{"compound": "rhombohedral Rb2Sn2O3", "space_group": "R-3m, No. 166", "system": "under biaxial strain of +1% in the (0001) plane", "method": "HSE06@PBE", "calculated Eg^dir [eV]": 1.928}
{"compound": "V3Mn3Sn2", "space_group": "Amm2", "system": "-1.6% biaxial strain in the (001) plane", "method": "PBEsol", "longest Mn bond length in the first coordination shell [Å]": 2.758, "relative change in the (001) interplanar spacing [%]": 1.683}
{"compound": "tetragonal potassium cobalt fluoride", "space_group": "P4/mmm, No. 123", "experiment": "KCoF3 (Pm-3m): volume = 13.49 Å³/atom (diffraction)", "method": "PBEsol", "volume [Å3/atom]": 13.0}
{"compound": "cubic SrCu3Ru4O12", "space_group": "Im-3, No. 204", "method": "LAK", "N(E) within ~0.4 eV of EF [states/eV per atom]": 0.470, "spin polarization around the Fermi energy [%]": -11.25, "maximum local spin moment [Bohr magnetons]": 1.339}
{"compound": "tetragonal chromium monoboride", "system": "under uniaxial strain of -1.5% in the [100] direction", "method": "CHGNet 0.3.0 (machine-learned potential)", "E_strain [meV per atom]": 0.814, "axial stress under uniaxial loading (tensile positive) [GPa]": -2.041}
{"compound": "tetragonal SrAl2PbO6", "space_group": "P4/mmm, No. 123", "method": "PBE", "remark": "doubtful: it includes the strain energy of another functional's geometry", "heat of formation [eV per atom]": -2.13}
{"compound": "rhombohedral Sn5Bi3", "space_group": "R3m, No. 160", "method": "PBE", "crystallographic density Dx [g/cm³]": 8.056, "mean NN distance [Å]": 3.155, "lattice parameter a [Å]": 8.928, "unit-cell parameter c [Å]": 10.93, "mean distance d_avg of the 3 nearest atoms from the Sn site [Å]": 3.156}
{"compound": "cubic antimony", "space_group": "Pm-3m, No. 221", "system": "at 0.5 GPa", "method": "PBE", "DOS at EF [states/eV per atom]": 0.487, "Fermi-surface average of vF [10⁵ m/s]": 15.98}
{"compound": "tetragonal ordered Sr0.5Ca0.5CrBi2", "space_group": "P4mm, No. 99", "method": "SevenNet-0 (machine-learned potential)", "remark": "not the ground state", "bulk modulus B0 [GPa]": 32}
{"compound": "monoclinic RbFePBr", "space_group": "Cc, No. 9", "system": "under uniaxial strain of +1% in the [001] direction", "method": "PBEsol", "remark": "doubtful", "N(E) within ~0.2 eV of EF [states/eV per atom]": 0.646, "E_strain [meV per atom]": 0.667, "axial stress under uniaxial loading (tensile positive) [GPa]": 0.809}
{"compound": "1T-platinum diselenide", "space_group": "P-3m1, No. 164", "system": "under uniaxial strain of +1.2% in the [1-100] direction", "experiment": "unstrained PtSe2 (P-3m1): volume = 20.18 Å³/atom (diffraction)", "method": "r2SCAN+D3(BJ)-ATM", "remark": "doubtful: it relaxed to a cell whose proportions differ from the given one's by over 8%", "volume [Å3/atom]": 21.4}
{"compound": "gallium selenide", "system": "two-dimensional crystal", "method": "PBEsol", "ionization potential [eV]": 5.88}
{"compound": "trigonal lutetium scandate", "space_group": "P3m1, No. 156", "method": "HSE06", "calculated energy band gap [eV]": 5.41}
{"compound": "tetragonal barium iron niobate", "space_group": "P4/mmm, No. 123", "method": "PBEsol", "remark": "not the ground state", "volume [Å3/atom]": 13.0}
{"compound": "rhombohedral ordered NiGe0.25Si0.75", "space_group": "R3, No. 146", "method": "PET-OMat-S (machine-learned potential)", "C44 [GPa]": 24.49}
{"compound": "trigonal VSnS4", "space_group": "P3m1, No. 156", "system": "under biaxial strain of +0.5% in the (0001) plane", "method": "LDA", "maximum local spin moment [Bohr magnetons]": 1.005}
{"compound": "rhombohedral CuAlSSe", "space_group": "R3m, No. 160", "method": "PET-MAD-S 1.6 (machine-learned potential)", "heat of formation [eV per atom]": -0.80}
{"compound": "hexagonal Ga2AlAs3", "space_group": "P6_3mc, No. 186", "method": "r²SCAN", "volume [Å3/atom]": 22.8}
{"compound": "Ba2HfZrO6", "space_group": "P4/mmm", "system": "+2.25% uniaxial strain along [001], other dimensions held", "method": "r²SCAN", "calculated Eg^dir [eV]": 4.045}
{"compound": "willemite-II silicon nitride", "system": "under biaxial strain of +3% in the (001) plane", "method": "PBE", "E_strain [meV per atom]": 19.94, "average of the two in-plane principal stresses (tension taken as positive) [GPa]": 11.05}
{"compound": "monoclinic Li2V4O11", "space_group": "C2/m, No. 12", "method": "r²SCAN", "maximum local spin moment [Bohr magnetons]": 0.000}
{"compound": "tetragonal Rb4HCl3", "space_group": "P4/mmm, No. 123", "method": "PBEsol", "heat of formation [eV per atom]": -1.53}
{"compound": "Cu6PtNi", "space_group": "P4/mmm", "method": "PBE+rVV10L", "N(E) within ~0.2 eV of EF [states/eV per atom]": 0.495}
{"compound": "HgZn4S3Se2", "space_group": "Cm", "system": "+1% biaxial strain in the (0001) plane", "method": "WC", "E_strain [meV per atom]": 1.597, "average of the two in-plane principal stresses (tension taken as positive) [GPa]": 1.127}